According to DFT-PBEsol, zinc substituting for manganese (Zn_Mn) in manganese germanide (MnGe2) (I4/mcm) (1 out of 8) has a near-Fermi-level density of states (DOS, window half-width ≈ 0.4 eV) of 0.636 states/eV per atom, a spin polarization ratio near the Fermi energy of 4.16 % and a largest single-site spin moment (m_max) of 1.520 μ_B.
When RbBS2 (R-3c) is measured, the volume is 26.48 Å³/atom (diffraction). According to DFT-HSE06, RbBS2 (R-3c) has an atomic volume of 28.3 Å^3/atom.
According to r2SCAN-L, Ag3GeS4 (I-42m) has a near-Fermi-level density of states (DOS, window half-width ≈ 0.4 eV) of 0.554 states/eV per atom.
At the r2SCAN+D3(BJ)+SOC level, a neutral rubidium self-interstitial (Rb_i) in rubidium telluride (Rb2Te5) (C2/m) (Rb-rich case, periodic cell with 28 atoms) (remark: doubtful: it includes the strain energy of another functional's geometry) shows a formation enthalpy of -0.60 eV.
According to DFT-r2SCAN, Mo2Pd10CuAg3 intermetallic (Amm2) has an average distance from Cu to its 12 nearest neighbors of 2.805 Å.
In experiments on V2N (P-31m), the density is 5.99 g/cm³. At the DFT-r2SCAN level, V2N (P42/mnm) shows a unit-cell edge length a of 4.713 Å, a unit cell dimension c of 2.864 Å, a density ρ of 6.049 g/cc, a mean NN distance of 1.951 Å and an average distance from V to its 3 nearest neighbors of 1.977 Å.
At the PET-OMAD-S (machine-learned potential) level, ZnSnPAs (I212121) shows a formation energy per atom of -0.16 eV per atom.
At the mBEEF level, copper metasilicate (Pmma) (remark: not the ground state) shows a largest single-site spin moment (m_max) of 0.716 μ_B.
At the DFT-HSE06 level, HfMoSi4 (P4/mmm) shows a calculated band-gap energy of 0.00 eV.
According to DFT-HSE06, a neutral lanthanum vacancy defect (v_La) in lanthanum palladium silver germanide (La2PdAgGe2) (P-6m2) (24-atom cell, μ_i = μ_i(pure element)) (remark: doubtful: it includes the strain energy of another functional's geometry) has a formation enthalpy of 5.21 eV.
At the optB88-vdW level, a (100)-oriented surface of calcium hexafluorotitanate (C2/m) (slab thickness = 12.3 Å) (remark: doubtful: this method may have relaxed the cell to another structure than the given one) shows a VBM depth below vacuum of 9.32 eV.
According to rVV10, selenium substituting for sulfur (Se_S) (3-fold site) in lanthanum chromium sulfide (LaCr6S8) (R-3) (1 out of 16) has a near-Fermi-level density of states (DOS, window half-width ≈ 0.4 eV) of 0.446 states/eV per atom.
According to DFT-r2SCAN, a neutral oxygen vacancy defect (v_O) in zircon-type hafnium silicate (supercell size: 36 atoms) has a largest host-atom relaxation distance of 0.229 Å.
At the MACE-MPA-0+D3(BJ) (machine-learned potential) level, a (110)-oriented surface of gallium aluminum phosphide (GaAl2P3) (C2221) (slab thickness = 15.5 Å) shows an E_surf of 1.77 J m-2.
According to TPSS, A15 Ta3Au (Pm-3n) has a near-Fermi-level density of states (DOS, window half-width ≈ 0.4 eV) of 1.121 states/eV per atom.
According to GAM, Fe4Ni5PtCu2 (I4/mmm) has a magnetic moment per atom of 1.21 μB/atom.
At the DFT-PBEsol level, Zn substituting for Cu (next to 4 Cu, 4 Mg and 4 Pd) in Mg2Pd3Cu3 (Pmmm) (1 in 12) shows a substitution energy of -0.34 eV.
At the MACE-MPA-0 (machine-learned potential) level, a neutral scandium vacancy defect (v_Sc) in calcium scandium copper selenide (CaScCuSe3) (P21/m) (24-atom cell, μ_i = μ_i(pure element)) shows a formation enthalpy of 5.18 eV.
According to r2SCAN+SOC, a (100)-oriented surface of Pd4AuSn intermetallic (C2/m) (slab thickness = 12.5 Å) has an electron work function of 4.41 eV.
According to MS-PBEl, ruthenium substituting for cadmium (Ru_Cd) in chalcopyrite cadmium tin arsenide (I-42d) (1 out of 8) (remark: doubtful) has a net magnetic moment of the simulation cell (spin only) of 0.247 μ_B and a largest single-site spin moment (m_max) of 0.103 μ_B.
At the DFT-r2SCAN level, a neutral titanium vacancy defect (v_Ti) (next to 3 C) in Ti5Al2CN2 (R-3m) (40-atom cell, μ_i = μ_i(pure element)) shows a formation enthalpy of 5.77 eV.
At the r2SCAN+SOC level, lanthanum substituting for barium (La_Ba) in BaCuSi2P3 (P21/m) (1 out of 6) (remark: doubtful: it includes the strain energy of another functional's geometry) shows a substitution energy of 0.92 eV.
According to r2SCAN+SOC, a sheet of Ti2SbTe2 (R-3m) (1-layer-thick film) has a near-Fermi-level density of states (DOS, window half-width ≈ 0.2 eV) of 0.599 states/eV per atom.
According to DFT (LDA), hafnium substituting for magnesium (Hf_Mg) (3-fold site) in hexagonal magnesium boron nitride (1 out of 18) (remark: doubtful) has a net magnetic moment of the simulation cell (spin only) of 0.000 μ_B.